DFT results

Na4Ca4As3P (P-43m, cubic); evGW0@r2SCAN; calculated band gap: 2.78 eV
Mo2Ru3 (I4/mmm, tetragonal), at the lattice parameters of V2Ru3; HSE06; calculated band gap: 0.00 eV
Mg2Pb4S3Se3 (Cm, monoclinic); HISS; calculated band gap: 1.25 eV
Sr2ThLi2S5 (C2/m, monoclinic); PBEsol; calculated band gap: 1.40 eV
CaAg2In (Fm-3m), at 4.5 GPa; HSE06; calculated band gap: 0.00 eV
Sc2AsSe (R-3m), on the lattice of Sc2AsS; HSE06; calculated band gap: 0.00 eV
Be3Hg2Se3Te2 (Cm, monoclinic); evGW0@r2SCAN; calculated band gap: 1.44 eV
CsRbH2Se2 (P1, triclinic); TM; calculated band gap: 2.66 eV
Ta2O5 (Cmmm, orthorhombic), pressurized to 4.5 GPa; B3PW91; calculated band gap: 3.91 eV; vs observed: Ta2O5 (phase not stated) at ambient pressure: band gap = 4.2 eV (300 K)
Cs2Te5 (C2/m, monoclinic); AM05; calculated band gap: 0.53 eV
NbAs2 (C2/m, monoclinic), under biaxial strain of +1.5% in the (001) plane, other dimensions fixed; mBJ; calculated band gap: 0.00 eV; vs observed: unstrained NbAs2 (C2/m): band gap = 0 eV (a metal, no gap)
NaFeS3 (R-3); PBEsol+DMFT; calculated band gap: 0.00 eV
LaLuAg2Cu2Zn6 (Imm2); r2SCAN; calculated band gap: 0.00 eV
Ir2As2TeSe (P21, monoclinic); HSE06; calculated band gap: 1.70 eV
Mg2Si2P3As (C2, monoclinic); PBEsol+D3; calculated band gap: 1.17 eV
Zr3TaN (Pm-3m, cubic), at the lattice parameters of Ti3TaN; HSE06; calculated band gap: 0.00 eV
Ba2CuAg (R3m, rhombohedral); HSE06; calculated band gap: 0.00 eV
BaS3 (Aea2, orthorhombic), uniaxially strained by +2.4% along [010]; OFR2; calculated band gap: 1.21 eV; vs observed: BaS3 (P-421m): optical gap = 2.6 eV (give or take 0.1, at room temperature, from a Tauc plot of transmittance, on a polycrystalline film)
Mg2CdZnO4 (P-4m2, tetragonal), +2% biaxial strain parallel to (001); HSE06; calculated band gap: 2.92 eV
RaInO6I (P312, trigonal); B3LYP; calculated band gap: 3.99 eV
YFe2GeSi (I4mm, tetragonal), -0.75% biaxial strain parallel to (001); HSE06; calculated band gap: 0.00 eV
FeHfF6 (R-3m, rhombohedral); PBEsol; calculated band gap: 0.00 eV
W2Ru3Al3 (P-6m2), on the lattice of W2Ru3Ir3; LDA; calculated band gap: 0.00 eV
CuCd2InSe4 (Cm, monoclinic), -1% biaxial strain parallel to (010); HSE06; calculated band gap: 0.76 eV; vs observed: unstrained CuCd2InSe4 (alloy, F-43m): band gap = 1.05 eV
Mg2Pt3Si (R-3m); PBEsol; calculated band gap: 0.00 eV
AgCuZnAl (P4mm, tetragonal); HSE06; calculated band gap: 0.00 eV
RbTlIn2Cl4 (P2/m), +3.6% biaxial strain in the (010) plane; r2SCAN; calculated band gap: 2.38 eV
Al3GaP2AsSb (Pmm2, orthorhombic); PBEsol+D3(BJ)-ATM+SOC; calculated band gap: 0.45 eV
MgZrAuAg (F-43m, cubic); PBEsol+SOC; calculated band gap: 0.00 eV
AuZn3 (P63/mmc); HSE06; calculated band gap: 0.00 eV; vs observed: AuZn3 (primitive cubic, Pm-3n): band gap = 0 eV (a metal, no gap)
BaHfN2 (P4/nmm, tetragonal); HSE06; calculated band gap: 2.34 eV; vs observed: band gap = 2.17 eV (polycrystal, optical absorption edge)
In2Si2O7 (C2/m, monoclinic), uniaxially strained by -1.6% along [010]; TASK; calculated band gap: 4.97 eV